- In7PAs6 in No. 160, at 2 GPa: HISS+SOC calculated smallest direct gap 0.977 eV
- ordered PtSe1.5Te0.5 in No. 156, -1% uniaxial strain along [1-100]: r²SCAN+D3(BJ) (remark: without LO-TO splitting) highest zone-center phonon 224 cm-1
- C11b molybdenum digermanide, -1.2% uniaxial strain along [100]: DFT (PBEsol) (remark: without LO-TO splitting) highest zone-center phonon 265 cm-1
- PdCo8 in No. 139: PBEsol+DMFT largest lasting moment of a d shell in the paramagnet 0.996 μB, largest instantaneous moment of a d shell 1.690 μB, mass enhancement of the quasiparticles 2.689
- Sr3Sc4O9 in No. 148: HSE06 hybrid DFT calculated band gap 5.27 eV
- Ba4Zn in No. 87: DFT (PBEsol) formation energy -0.06 eV/atom
- CsIrS2 in No. 166: PET-MAD-S 1.6 (machine-learned potential) bulk modulus 71 GPa
- orthorhombic LaScO3 in Pnma, -0.8% biaxial strain in the (001) plane: r2SCAN meta-GGA lowest optical phonon at the zone centre (negative if imaginary) 91.96 cm⁻¹, mean electronic relative permittivity 4.641, long-wavelength refractive index (mean over directions) 2.154 [experiment: LaScO3 (Pnma): refractive index = 2.11 (film, ellipsometry at 400 nm)]